DFT results

PBEsol predicts that PdPtCa₄ (space group C2/m, no. 12) has a V/N of 31.3 Å^3/atom. PBEsol gives InAl2P3 (space group Immm) (remark: without LO-TO splitting) a top zone-centre optical mode of 322 cm^-1. LAK gives layered RhLiO₂ (space group R3̄m, no. 166) a calculated direct gap Eg,dir of 1.988 eV. r2SCAN predicts that ordered Ba₀.₅Sr₀.₅CaOSe (space group P3m1, no. 156) has a mh* (harmonic average over directions) of 1.400 m0. r2SCAN+D3(BJ) predicts that ordered BaSe₀.₇₅Te₀.₂₅ (space group I4/mmm, no. 139) (uniaxial strain ∥ [110]: +1%) has a strain energy Es of 0.534 meV per atom and a uniaxial stress (+ tensile, − compressive) of 0.451 GPa. r2SCAN gives Al₂Pd (space group Fm3̄m, no. 225) (strained +6.75% in shear between [110] and [001]) (remark: without LO-TO splitting) a top zone-centre optical mode of 285 cm^-1. SevenNet-l3i5 (machine-learned potential) predicts that AuRuNb₆ (space group Pm3̄, no. 200) has a formation energy from the elements of -0.15 eV atom⁻¹. HSE12s predicts that Ni₂SrAs₂ (space group I4/mmm, no. 139) (under biaxial strain of +3% in the (100) plane, other dimensions fixed) has a calculated band gap of 0.00 eV. As measured, unstrained Ni2SrAs2 (I4/mmm) has a band gap of 0 eV (a metal, no gap). r2SCAN gives HfPb2GeO8 (space group Imm2) an average electron effective mass of 0.20 m0. r2SCAN gives CuRhHfSi₂ (space group I4̄m2, no. 119) a calculated density of 9.185 g/cm³, a mean nearest-neighbour (NN) spacing of 2.436 angstrom, a cell parameter a of 3.743 angstrom, a c lattice constant of 10.35 angstrom and an average Hf-site bond length (16 nearest neighbors) of 3.038 angstrom. r2SCAN predicts that ordered Ta₁.₅Nb₂.₅Pt (space group Amm2, no. 38) has a V/N of 17.4 Å^3/atom. r2SCAN predicts that ordered Sc₀.₆Ga₀.₂Al₀.₂N (space group R3m, no. 160) (uniaxial strain ∥ [0001]: -3%) (remark: without LO-TO splitting) has a top zone-centre optical mode of 800 cm^-1. PBEsol gives Zn₂SrCl₅F (space group Cm, no. 8) a largest normal-mode wavenumber at the simulation cell's Brillouin-zone center of 382.2 cm^-1. PET-OMat-S (machine-learned potential) predicts that Ti2IrSi3 (space group P4/mmm) has a formation energy from the elements of -0.49 eV atom⁻¹. r2SCAN predicts that BeZn4S4Te (space group R3m) has a V/N of 20.2 Å^3/atom. EAM (force field) predicts that AlCuPt (space group Imm2, no. 44) (remark: doubtful: it relaxed to a cell whose proportions differ from the given one's by over 8%) has a modulus of rigidity (Hill average) of 46.77 GPa, a VRH-averaged elastic modulus E of 127.8 GPa, a Poisson's ratio (Voigt–Reuss–Hill average) of 0.366, a longitudinal wave speed cL in a polycrystal of 4.397 km/s, a transverse elastic wave velocity in the polycrystal of 2.019 km/s and a Debye temperature from elastic constants of 282.5 K.